When Cr substituting for W (3-fold site) in Nb2WAlC2 in P3m1 (1 in 8) is calculated with DFT (PBEsol) (remark: doubtful: the cells may differ in a second way, such as a distortion that only some of them made, so their differences needn't come from the stated change), the N(E) within ~0.4 eV of EF is 0.423 states/eV per atom.
We ran HISS on a Sc atom occupying a Mo lattice site in hexagonal Ba1 Mo1 O3 in P6₃/mmc, no. 194 (1 in 8) and found that its N(E) within ~0.4 eV of EF is 0.247 states/eV per atom.
We ran DFT-LDA on cubic Mo1 Nb3 in Fm-3m, no. 225 and found that its N(E) within ~0.4 eV of EF is 1.112 states/eV per atom.
We ran r2SCAN+D3(BJ) on tetragonal Ag2 Ge1 Hg1 Se4 in I-42m, no. 121 and found that its ΔEf is -0.2 eV per atom.
We ran PET-OMat-S (machine-learned potential) on a neutral Si-site vacancy in trigonal Au1 Si1 Sr1 in P3m1, no. 156 (54-atom cell, from the pure elements) and found that its formation energy is 0.9 eV.
When a (110) film of HfTiMoNi (about 9 Å thick, with Pt for the outermost Ni) is calculated with DFT (PBEsol), the avg. NN distance rNN is 2.647 Å, the distance between the outermost atomic planes is 6.809 Å and the nearest-neighbour distance from a substitution site to the rest of the slab is 2.662 Å.
When wurtzite CdO(10-10) surface in P6₃mc, no. 186 (12.6 Å film) is calculated with DFT (r2SCAN), the EA is 5.2 eV.
We ran PET-OMAD-S (machine-learned potential) on neutral Zn on the Rh site in rhombohedral Ca2 Rh3 Zn1 in R-3m, no. 166 (24-atom cell, from the pure elements) and found that its formation energy is -0.3 eV.
When a neutral V vacancy in HfV2P in Cmcm (24-atom cell) is calculated with MS-B86bl, the N(E) within ~0.4 eV of EF is 0.707 states/eV per atom.
When a neutral Ga-site vacancy (site 3 of 3) in tetragonal Ga4 Ir1 Pt3 Sr2 in P-4m2, no. 115 (30-atom cell, from the pure elements) is calculated with DFT (r2SCAN), the formation energy is 2.4 eV.
When neutral As on the Sb site in a sheet of As1 O3 Sb1 (30-atom cell) is calculated with DFT-LDA (remark: doubtful), the ionization potential is 6.2 eV.
We ran hybrid DFT (HSE06) on monoclinic Ba2 N3 Ta1(001) surface in C2/c, no. 15 (6.6 Å film) and found that its calculated minimum direct band gap is 2.525 eV.
We ran hybrid DFT (HSE06) on rhombohedral Ba1 Br1 P1 Sr1(11-20) surface in R3m, no. 160 (6.8 Å film) and found that its ionization potential is 3.3 eV.
We ran rSCAN on tetragonal Ca1 Mo1 O4 in P4/nbm, no. 125 and found that its calculated band gap Eg is 3.5 eV. Experiment gives Ca1 Mo1 O4 (tetragonal scheelite, I41/a) a band gap of 4.5 eV (single crystal, optical absorption).
We ran vdW-DF2 on a neutral In-site vacancy in trigonal In2 Mg6 Rh1 in P31m, no. 157 (54-atom cell) and found that its N(E) within ~0.4 eV of EF is 0.386 states/eV per atom.
We ran DFT (r2SCAN) on tetragonal ordered Ta₀.₅Nb₂.₅W in I4/mmm, no. 139 and found that its cell volume per atom is 17 Å3/atom.
When tetragonal Co2 Fe1 Ni2 Pt5 in P4/mmm, no. 123 is calculated with SevenNet-l3i5 (machine-learned potential), the cell volume per atom is 13 Å3/atom.
When cubic As1 Na1 Sr1(110) surface in F-43m, no. 216 (10.1 Å film) is calculated with DFT (r2SCAN), the calculated band gap Eg is 1.2 eV.
We ran GAM on monoclinic Ag8 Au2 Zn1(110) surface in C2/m, no. 12 (7.8 Å film) (remark: doubtful) and found that its N(E) within ~0.2 eV of EF is 0.291 states/eV per atom.
When a neutral Bi-site vacancy in monoclinic Ac1 Bi1 K2 Se4 in P2/m, no. 10 (32-atom cell, from the pure elements) is calculated with PET-OMat-S (machine-learned potential), the formation energy is 4.5 eV.
We ran DFT (r2SCAN) on a neutral In vacancy (site 3 of 5) in In5PAsSb3 in Imm2 (30-atom cell) and found that its average outward breathing displacement of the defect's nearest neighbours is -0.454 Å and its largest atomic shift in the host crystal is 0.465 Å.
When a neutral Sn vacancy (next to 2 Sn) in Sr3AuSn3 in P-1 (28-atom cell) is calculated with SOGGA, the N(E) within ~0.4 eV of EF is 0.421 states/eV per atom.
When hexagonal In3 La3 Ni1 Pt2 in P-62m, no. 189 is calculated with hybrid DFT (HSE06), the N(E) within ~0.4 eV of EF is 0.584 states/eV per atom.
We ran DFT (r2SCAN) on YTi2Ni9 in R-3m and found that its K0 is 186 GPa.